Calculated properties

When CrB-type niobium monoboride (Cmcm) (+1% isotropic strain within the (010) plane) is calculated with r2SCAN, the a-axis lattice constant is 3.329 Å, the unit-cell edge length b is 8.704 Å, the lattice constant c is 3.198 Å, the ρ is 7.434 g/cm3, the mean nearest-neighbor separation is 2.164 Å and the minimum first-shell distance around Nb is 2.427 Å. As measured, NbB (Cmcm) has a = 3.298, b = 8.724, c = 3.166 Å (diffraction, on the paper's own axes). As measured, unstrained NbB (orthorhombic, Cmcm) has a density of 7.6 g/cm³ (theoretical density). We ran PET-OMat-S (machine-learned potential) on Cr2 Si3 Y2 (C2/m) and found that its heat of formation is -0.28 eV/atom. We ran PET-OMat-S (machine-learned potential) on Ag1 Ga1 La1 (P6_3/mmc) (remark: without LO-TO splitting) and found that its highest-frequency Γ mode without LO–TO splitting is 156 cm^-1. We ran PBEsol on La2OSeF2 (R-3m) (at 16 GPa) and found that its harmonic average of the effective mass of holes over crystal directions is 1.214 m0. We ran SevenNet-0 (machine-learned potential) on ordered SrS0.25Se0.75 (P4/mmm) and found that its frequency of the lowest Γ-point optical mode (negative values denote imaginary frequencies) is 45.59 cm^-1. When Ca2YSbO6 (Fm-3m) is calculated with r2SCAN, the calculated Eg^dir is 4.191 eV. We ran BEEF-vdW on Co3 Mo4 Rh8 Ru1 (Cm) and found that its DOS within ~0.4 eV of EF is 0.815 states/eV per atom, its DOS spin polarization near EF is -1.91 % and its maximum spin magnetic moment on a single atom is 1.127 μB. We ran SCAN on Co1 I1 Te1 (P2_1/m) and found that its calculated Eg^dir is 0.892 eV. We ran HSE06+D3 on C26H8Br2F14N2O4 (P-1) (P = 0.5 GPa) (remark: doubtful) and found that its electron effective mass is 2.06 m0. When C10H24P2O4 (C2/m) (-1% uniaxial deformation along [001]) is calculated with rVV10, the maximum first-shell bond length around oxygen is 1.269 Å and the ⟨ε⊥⟩ is 0.478 %. We ran LDA on Ni1 Rh5 (Cmmm) and found that its average volume per atom is 12.9 Å³ per atom. We ran r2SCAN on Ga1 O3 Sc1 (R3m) and found that its harmonic average of the effective mass of holes over crystal directions is 0.744 m0. We ran PBEsol on CdZrN2 (I41/amd) (+1.5% uniaxial strain along [001]) and found that its average volume per atom is 12.7 Å³ per atom. We ran MACE-MPA-0 (machine-learned potential) on BaSr2MgP2O (I4mm) (remark: without LO-TO splitting) and found that its highest-frequency Γ mode without LO–TO splitting is 318 cm^-1. When Al2 S2 Se3 (Cm) (at the lattice parameters of Ga2Se3S2) is calculated with HSE06, the bulk elastic modulus is 15 GPa. We ran LAK on In1 S6 Y3 (Cmc2_1) (-0.75% uniaxial deformation along [100]) (remark: doubtful) and found that its harmonic average of the effective mass of holes over crystal directions is 0.700 m0. When MgLa2 (I4/mmm) is calculated with r2SCAN, the average volume per atom is 33.2 Å³ per atom. We ran r2SCAN on Ga1 In7 P5 Sb3 (R3m) (+0.75% isotropic strain within the (0001) plane) and found that its a-axis lattice constant is 4.339 Å, its lattice constant c is 84.40 Å, its ρ is 5.045 g/cm3, its mean nearest-neighbor separation is 2.577 Å, its minimum first-shell distance around Ga is 2.367 Å and its maximum first-shell bond length around gallium is 2.658 Å. When ordered CaI1.5Br0.5 (P-3m1) is calculated with PET-MAD-S 1.6 (machine-learned potential), the average volume per atom is 35.6 Å³ per atom. We ran LDA on CeNi2P2 (I4/mmm) (remark: doubtful: it includes the strain energy of another functional's geometry) and found that its heat of formation is -1.09 eV/atom. When MnRhZn6 (Fm-3m) is calculated with MACE-MPA-0 (machine-learned potential), the GH is 46.15 GPa, the VRH Young's modulus is 121.7 GPa, the second-order elastic constant C11 is 146.1 GPa, the second-order elastic constant C12 is 94.68 GPa, the second-order elastic constant C44 is 68.26 GPa and the Voigt-Reuss-Hill Poisson ratio ν_VRH is 0.319. We ran r2SCAN on KNa2AgO2 (I4/mmm) and found that its heat of formation is -1.13 eV/atom. We ran r2SCAN on Dy1 Pt1 Sb1 (I-4m2) (P = 6 GPa) and found that its average volume per atom is 22.8 Å³ per atom. We ran r2SCAN+rVV10 on Br6 Co1 Pt1 (C2/m) (ferromagnetic (110) planes stacked antiferromagnetically) and found that its net spin moment is 0.00 Bohr magnetons per atom. When Au1 Br3 Fr4 (Cmmm) is calculated with r2SCAN, the a-axis lattice constant is 10.54 Å, the unit-cell edge length b is 14.88 Å, the lattice constant c is 5.257 Å, the ρ is 5.354 g/cm3 and the mean nearest-neighbor separation is 3.712 Å. We ran DD-r2SCANH on cubic strontium titanium oxide (Pm-3m) (+2.4% isotropic strain within the (111) plane) and found that its calculated E_gap is 3.53 eV. In the lab, unstrained SrTiO3 (Pm-3m) shows a band gap of 3.2 eV (298 K). We ran r2SCAN on Ca1 Ni2 Sb2 (C2/m) and found that its d_min(Ni–any atom) is 2.480 Å. When Bi1 Ca3 Na3 Sb2 (P-62m) (at the lattice parameters of Na3Sr3Sb2Bi) is calculated with PBEsol, the bulk elastic modulus is 22 GPa. We ran PBEsol on Ru3Ge (Pm-3m) (remark: without LO-TO splitting) and found that its highest-frequency Γ mode without LO–TO splitting is 213 cm^-1. When Al5 Ru1 Ti4 (P4/mmm) is calculated with r2SCAN+SOC, the heat of formation is -0.49 eV/atom. We ran MVS on O1 Se1 Zn2 (P-4m2) and found that its electron effective mass is 0.18 m0. We ran PBEsol on H8NC3Cl (P2_1/c) and found that its frequency of the lowest Γ-point optical mode (negative values denote imaginary frequencies) is 33.61 cm^-1, its average high-frequency dielectric constant is 2.570 and its isotropically averaged refractive index n(λ → ∞) is 1.603.